At the r2SCAN level, orthorhombic Cs2SiO2F2 (space group #62) shows a calculated band gap of 4.9 eV.
According to HSE06, SnGeO3 (space group R-3) has a calculated band gap of 2.8 eV.
According to HSE06, tetragonal Ag3AuIn2Ga2Te8 (space group #81) has a calculated band gap of 0.9 eV.
According to DD-RSH-CAM, monoclinic C2H4B7N7 (space group #6) has a calculated band gap of 7.1 eV.
At the TASK level, GaAlSi2As2 (space group Pmn21) shows a calculated band gap of 1.4 eV.
At the r2SCAN level, orthorhombic Li3PS4 (space group #33) shows a calculated band gap of 3.2 eV.
At the r2SCAN level, hexagonal W2ReC3 (space group #190) shows a calculated band gap of 0.0 eV.
According to HSE06, tetragonal Ag2ZnSiO4 (space group #82) has a calculated band gap of 2.1 eV.
According to GW (G0W0 from r2SCAN), triclinic HfB2O5 (space group #1) (start: r²SCAN) has a calculated band gap of 7.4 eV.
At the HSE06 level, orthorhombic AgInTe2 (space group #33) shows a calculated band gap of 1.1 eV. In the lab, AgInTe2 (I-42d) shows a band gap of 1.04 eV.
According to HSE06, thortveitite-type Y2Si2O7 has a calculated band gap of 6.6 eV.
At the HSE06 level, ceria (CeO2) (space group Fm-3m) shows a calculated band gap of 3.5 eV. Experimentally, it has a band gap of 3.2 eV (bulk).
According to r2SCAN, monoclinic BeAl2Ta2O9 (space group #9) has a calculated band gap of 4.5 eV.
According to r2SCAN, PrCr2Si2C (space group P4/mmm) (no spin) (remark: 4f levels left out) has a calculated band gap of 0.0 eV.
According to r2SCAN, tetragonal LuScH2O2 (space group #115) has a calculated band gap of 3.2 eV.
According to PBEsol, monoclinic TaOBr3 (space group #11) has a calculated band gap of 2.4 eV.